Computed values

Zr3CoAl3Sn2 (#189) was studied in r²SCAN+rVV10, where its net moment equals 0.17 μB/atom.
FeCoNi3Pt3 (#12) was studied in PBEsol+SOC, where its net moment equals 1.00 μB/atom.
Within r²SCAN, the MnFe2Ni(11-20) surface (#156) (4.9 Å thick film) is found to have a net moment of 2.68 μB/atom.
A film with its surfaces parallel to the (10-11) planes of Ti3In2 (~8 Å thick ({411} of the parent cubic lattice), outermost In replaced by Cd) was studied in r²SCAN, where its net moment equals 0.73 μB/atom.
A film with its surfaces parallel to the (110) planes of EuIn4 (approximately 9 Å thick, with Tl on the outermost In sites) was studied in HISS, where its net moment equals 1.42 μB/atom.
the FeCo4Ni7(0 0 1) surface (#2) (18.0 Å thick film) was studied in BEEF-vdW, where its net moment equals 1.17 μB/atom.
Within rev-vdW-DF2, a sheet of CrSb3S8 (R-3m) (1 layer) is found to have a net moment of 0.11 μB/atom.
the Mn2SnF6(11-20) surface (#162) (8.3 Å thick film) was studied in HSE03, where its net moment equals 1.11 μB/atom.
Within HSE, zircon-type NdCrO4 is found to have a net moment of 0.67 μB/atom.
Ti2Mn2VNiAl2 (#115) was studied in r²SCAN, where its net moment equals 0.89 μB/atom.
FeCoSn4 (#97) was studied in LDA, where its net moment equals 0.18 μB/atom.
Within HSE12s, the MnPdP(1 0 0) surface (#129) (3.6 Å thick film) is found to have a net moment of 1.33 μB/atom.
Within PBEsol+SOC, Gd2O2Te (#139) is found to have a net moment of 2.78 μB/atom.
the La3FeAl3Si2(10-10) surface (#189) (6.1 Å thick film) was studied in r²SCAN, where its net moment equals 0.26 μB/atom.
Within HISS, the Co5Pd3(11-20) surface (#156) (3.9 Å thick film) (remark: doubtful: the run may have ended in a false, metastable or unconverged electronic or spin state) is found to have a net moment of 1.45 μB/atom.
CoRu3Ag6Cu6 (#6) was studied in r²SCAN, where its net moment equals 0.34 μB/atom.
Within HSE, the Cr2SbTe6(11-20) surface (#162) (14.0 Å thick film) (remark: not the ground state) is found to have a net moment of 0.53 μB/atom.
the CeTeCl(0 0 1) surface (#129) (8.1 Å thick film) was studied in WC, where its net moment equals 0.33 μB/atom.
HoNi2B2C (#139) was studied in GGA-PBEsol, where its net moment equals 0.61 μB/atom. When HoNi2B2C (I4/mmm) is measured, the saturation moment per atom is 1.667 μB (single crystal, in a saturating field, 2 K, SQUID magnetisation).
Within GGA-PBEsol, a film with its surfaces parallel to the (11-20) planes of LaIrAs2 (ca. 10 Å thick, in the ordered crystal's own setting, outermost La sites occupied by Pr) is found to have a net moment of 0.24 μB/atom.
the CoCu2(0 0 1) surface (#10) (12.3 Å thick film) was studied in HSEsol, where its net moment equals 0.65 μB/atom.
A sheet of CaMnCl6 (C2) (1 layer) was studied in HISS, where its net moment equals 0.38 μB/atom.
Within r²SCAN, PtCo2NiIrAl5 (#8) is found to have a net moment of 0.26 μB/atom.
the Zr4CrZn3(1 1 0) surface (#123) (9.3 Å thick film) was studied in LDA, where its net moment equals 0.13 μB/atom.
GdGa2 (#191) was studied in HSEsol, where its net moment equals 2.42 μB/atom.
ErAu4 (#87) was studied in PBEsol+SOC, where its net moment equals 0.49 μB/atom.
The (110) surface of MgCo3Al2 (P4/mmm) (4.0 Å film) was studied in HSE, where its net moment equals 0.83 μB/atom.
Within BLYP+U, PrZnSbO (#129) is found to have a net moment of 0.50 μB/atom.
A film with its surfaces parallel to the (001) planes of CoNi2Al2 (ca. 7 Å thick, in the ordered crystal's own setting, outermost Ni sites occupied by Cu) was studied in GGA-PBEsol, where its net moment equals 0.06 μB/atom.
Ru2CoCuAl4 (#99) was studied in r²SCAN, where its net moment equals 0.05 μB/atom.
the IrCo(10-11) surface (#164) (6.6 Å thick film) was studied in GGA-PBEsol, where its net moment equals 0.86 μB/atom.
Within vdW-DF-cx+U+SOC, ZnReF6 (#148) is found to have a net moment of 0.36 μB/atom.